First-principles data

rock-salt ZrN [Fm-3m] (+1.6% biaxial strain in the (110) plane) was studied in r²SCAN, where its mean atomic volume equals 12.3 Å^3/atom. Experimentally, unstrained ZrN (Fm-3m) has a volume of 11.99 Å³/atom (diffraction).
orthorhombic Cu2SiS3 [Cmc21, No. 36] was studied in PBEsol, where its mean atomic volume equals 17.1 Å^3/atom.
orthorhombic Pt3Zn [Fmmm, No. 69] was studied in PBEsol, where its mean atomic volume equals 14.6 Å^3/atom. Experimentally, Pt3Zn (Pm-3m) has a volume of 14.75 Å³/atom (diffraction).
orthorhombic AlB2N3 [Imm2, No. 44] was studied in MS0, where its mean atomic volume equals 7.2 Å^3/atom.
Within r²SCAN, tetragonal CaCu2SiS4 [I-42m, No. 121] is found to have a mean atomic volume of 19.6 Å^3/atom.
Within PBEsol+D3(BJ), rhombohedral Mg2HgZn2O5 [R3m, No. 160] (at p = 12 GPa) is found to have a mean atomic volume of 11.6 Å^3/atom.
Within r²SCAN, MgCd3HgTe5 [R3m] is found to have a mean atomic volume of 35.0 Å^3/atom.
Zn2STe [P-4m2] (+1.6% uniaxial strain along [001]) was studied in LDA, where its mean atomic volume equals 22.8 Å^3/atom.
orthorhombic Ti2MoAlN2 [Imm2, No. 44] (at p = 8 GPa) was studied in HISS (remark: doubtful: the cell may not be fully relaxed), where its mean atomic volume equals 11.3 Å^3/atom.
Within MACE-MPA-0 (machine-learned potential), Hf3MoCN3 [Amm2] is found to have a mean atomic volume of 11.5 Å^3/atom.
Within HSE06, A15 V3Ge [Pm-3n] is found to have a mean atomic volume of 13.1 Å^3/atom. In the lab, V3Ge (Pm-3n) shows a volume of 13.48 Å³/atom (diffraction).
trigonal CdIr2Sn2 [P-3m1, No. 164] (under biaxial strain of +1% in the (0001) plane) was studied in CHGNet 0.3.0 (machine-learned potential), where its mean atomic volume equals 20.4 Å^3/atom.
body-centered cubic K (under biaxial strain of -1% in the (001) plane) was studied in optPBE-vdW, where its mean atomic volume equals 70.7 Å^3/atom. Experiment gives unstrained K (Im-3m) a volume of 75.62 Å³/atom (diffraction).
Within rSCAN, monoclinic Ga2S2Se [Cc, No. 9] is found to have a mean atomic volume of 23.3 Å^3/atom.
Within PBEsol, RbLaIn2Br6 [R3] is found to have a mean atomic volume of 39.8 Å^3/atom.
orthorhombic W2Mo [Cmmm, No. 65] was studied in HSE06, where its mean atomic volume equals 15.7 Å^3/atom.
monoclinic Ga2Si2O7 [C2/m, No. 12] was studied in PBEsol, where its mean atomic volume equals 10.4 Å^3/atom.
MgBe2ZnS4 [P-42m] (+2% biaxial strain in the (001) plane) was studied in LDA, where its mean atomic volume equals 17.1 Å^3/atom.
rhombohedral CsRbHBr [R3m, No. 160] was studied in r²SCAN, where its mean atomic volume equals 37.5 Å^3/atom.
tetragonal Bi2O2Se [I4/mmm, No. 139] (ε_[100] = +1%, uniaxial) was studied in PBEsol, where its mean atomic volume equals 18.3 Å^3/atom. As measured, unstrained Bi2O2Se (I4/mmm) has a volume of 18.49 Å³/atom (diffraction).
Within PBEsol, chalcopyrite AgAlSe2 (ε_[100] = -1%, uniaxial) is found to have a mean atomic volume of 24.0 Å^3/atom. As measured, unstrained AgAlSe2 (I-42d) has a volume of 23.83 Å³/atom (diffraction).
hexagonal LiBeP [P63/mmc, No. 194] was studied in PBEsol, where its mean atomic volume equals 13.6 Å^3/atom. When LiBeP (P4/nmm) is measured, the volume is 13.15 Å³/atom (diffraction).
orthorhombic LuSbO4 [Cmmm, No. 65] was studied in r²SCAN, where its mean atomic volume equals 12.9 Å^3/atom.
Sc2AuAl3 [R-3m] was studied in PBEsol, where its mean atomic volume equals 17.6 Å^3/atom.
monoclinic Rb2SnMg2Te4 [C2/m, No. 12] was studied in r²SCAN, where its mean atomic volume equals 36.6 Å^3/atom.
Within PBEsol, monoclinic CsNa4H5 [C2/m, No. 12] is found to have a mean atomic volume of 18.0 Å^3/atom.
monoclinic SnHfO3 [P21/m, No. 11] was studied in mBEEF, where its mean atomic volume equals 14.3 Å^3/atom.
cubic Tl2SiF6 [Fm-3m, No. 225] was studied in LDA, where its mean atomic volume equals 15.1 Å^3/atom.
Within PBEsol, Zr2CuAs4 [P-4m2] (-0.75% biaxial strain in the (001) plane) is found to have a mean atomic volume of 17.9 Å^3/atom.
Within PBEsol, delafossite PdCoO2 [R-3m] (+2.4% biaxial strain in the (0001) plane) is found to have a mean atomic volume of 10.4 Å^3/atom.
Within r²SCAN, hexagonal In2TaAlB8 [P6/mmm, No. 191] is found to have a mean atomic volume of 11.3 Å^3/atom.
Within r²SCAN, tetragonal SrPtZn [P4/nmm, No. 129] is found to have a mean atomic volume of 22.8 Å^3/atom.